Task: estimate the GGA-PBEsol result for SrSnP in P4/nmm.
Answer: volume per atom 28 Å^3/atom

Task: estimate the MACE-MPA-0+D3(BJ) (machine-learned potential) result for Sr2GaTaO6 in I4/m.
Answer: volume per atom 12 Å^3/atom
Experiment gives Sr2GaTaO6 (I4/m) a volume of 12.27 Å³/atom (298 K, diffraction).

Task: estimate the MACE-MPA-0 (machine-learned potential) result for SnGe5N8 in I-4.
Answer: volume per atom 12 Å^3/atom

Task: estimate the r2SCAN+D3(BJ) result for Al in Fm-3m.
Answer: volume per atom 16 Å^3/atom
In experiments on it, the volume is 16.60 Å³/atom (diffraction).

Task: estimate the LDA result for Ti3Co3Si2Ge in P-6.
Answer: volume per atom 13 Å^3/atom

Q: What does PET-OMAD-S+D3(BJ) (machine-learned potential) give for InTaS2Se2 in Pm?
A: The volume per atom is 21 Å^3/atom.

Task: estimate the PET-MAD-S 1.6 (machine-learned potential) result for Ga3Al3Sb3Bi2As in Cm.
Answer: volume per atom 29 Å^3/atom

Q: What does r²SCAN give for SrSbP in P4/nmm?
A: The volume per atom is 29 Å^3/atom.